1. TiVC₂ [No. 123]: PBE (remark: without LO-TO splitting) highest zone-center phonon frequency 676 cm⁻¹
2. NbW₂MoS₅Te₃ [No. 6], -3% biaxial strain in (001), no Poisson relaxation: rev-vdW-DF2 density of states within about 0.4 eV of the Fermi level 0.359 states/eV per atom, energy relative to the unstrained cell 24.14 meV/atom, mean in-plane stress, positive in tension -6.625 GPa
3. Pb₂Sc₂Se₅ [No. 164]: rev-vdW-DF2 volume 26.4 Å³ per atom
4. ordered W₀.₅Mo₀.₅S₁.₅Se₀.₅ [No. 156], -3% (0001) biaxial strain: PBE+D3(BJ) strain normal to the (0001) plane 1.087 %
5. In₂AlAs₃ [No. 156], [1-100] axis strained uniaxially by -2%: PBEsol energy relative to the unstrained cell 2.838 meV/atom, uniaxial stress, positive in tension -1.628 GPa
6. L10 CoPt: PBEsol net magnetic moment 1.17 μB per atom [observed: net moment 1.2 μB/atom]
7. YCuOS [Pmm2], +0.8% biaxial strain in the (001) plane: PBEsol (remark: doubtful) mean in-plane stress, positive in tension 1.498 GPa
8. Ca₂SrP₂O₈ [No. 166], [0001] axis strained uniaxially by +3.6%: r2SCAN (remark: doubtful) hole mass (harmonic mean over directions) 2.038 m_e
9. Cs2Al2SO3 [R-3m]: LDA mean electron effective mass 0.33 electron masses
10. ordered Ge₁.₅Si₁.₅N₄ [No. 146]: PET-OMat-S+D3(BJ) (machine-learned potential) volume 10.5 Å³ per atom
11. ordered Si₀.₂₅Ge₀.₇₅O₂ [No. 5], [010] axis strained uniaxially by +1%: PBEsol mean electron effective mass 0.50 electron masses
12. HfB2 [P6/mmm], on the lattice of AlB2: LDA (remark: without LO-TO splitting) highest zone-center phonon frequency 995 cm⁻¹
13. ordered Sn₀.₅Si₀.₅O₂ [No. 216]: rigid-ion Morse (force field) longitudinal speed of sound in a polycrystal 7.049 km/s, transverse speed of sound in a polycrystal 3.003 km/s, elastic Debye temperature 357.9 K
14. TaTi2C2N [P-3m1]: TPSS (remark: doubtful: it includes the strain energy of another functional's geometry) formation energy -1.21 eV per atom
15. TaVS₅ [No. 107], at 2 gigapascals: PBE volume 30.6 Å³ per atom
16. Ti2NbRu4Al [R-3m], +1.6% biaxial strain in the (11-20) plane: PBEsol density of states within about 0.2 eV of the Fermi level 0.171 states/eV per atom
17. 3R-MoSSe, [11-20] axis strained uniaxially by -2%: rev-vdW-DF2 computed smallest direct gap 1.654 eV
18. Li₃BiS₃ [No. 161], at 10 gigapascals: r2SCAN volume 16.0 Å³ per atom
19. GeBi₂Te₄, freestanding sheet, isotropic in-plane strain of +1%: MACE-MPA-0 (machine-learned potential) (remark: without LO-TO splitting) highest zone-center phonon frequency 185 cm⁻¹
20. ordered Mg₀.₂₅Cd₀.₅Zn₀.₂₅S [No. 156], P3m1 ordering, 10% unlike pairs: MACE-MPA-0 (machine-learned potential) volume 24.0 Å³ per atom
21. Cs₂CuF₆ [No. 225]: PBE lattice constant a 9.120 Å, density 3.882 g/cm³, mean distance to the nearest neighbour 2.179 Å, shortest distance from Cs to its first shell of neighbours 3.250 Å, longest distance from Cs to its first shell of neighbours 3.250 Å [observed: a = 8.873 Å (diffraction)]
22. MnSe [No. 194]: HSEsol net magnetic moment 0.00 μB per atom
23. Ga3AlN4 [P3m1], +1% biaxial strain in the (10-10) plane: r2SCAN+rVV10 mean electron effective mass 0.21 electron masses
24. ordered PbS₀.₂₅Se₀.₅Te₀.₂₅ [No. 12], [010] axis strained uniaxially by +1%: PBEsol computed smallest direct gap 0.317 eV
25. SnGe [P3m1]: r2SCAN computed band gap 0.00 eV
26. Ta2Nb2MoC5 [R-3m], +1% biaxial strain in the (0001) plane: PET-MAD-S 1.6 (machine-learned potential) volume 11.2 Å³ per atom
27. CuZnSe₂ [No. 26]: PBE density of states within about 0.2 eV of the Fermi level 0.645 states/eV per atom
28. TiO₂ [No. 137]: PBE volume 10.2 Å³ per atom [observed: TiO2 (P42/mnm): volume 10.39 Å³/atom (diffraction)]
29. KNi₂PBr [No. 107], at 1 gigapascals: WC computed band gap 0.00 eV
30. 2H-CuScO₂ [No. 194]: LDA (remark: without LO-TO splitting) highest zone-center phonon frequency 772 cm⁻¹
31. SnSiNSb [P3m1], at 4 GPa: LDA density of states within about 0.2 eV of the Fermi level 0.177 states/eV per atom, mean Fermi velocity 5.332 10⁵ m/s
32. CdMn2ZnSe4 [Pm]: MACE-MPA-0 (machine-learned potential) volume 26.5 Å³ per atom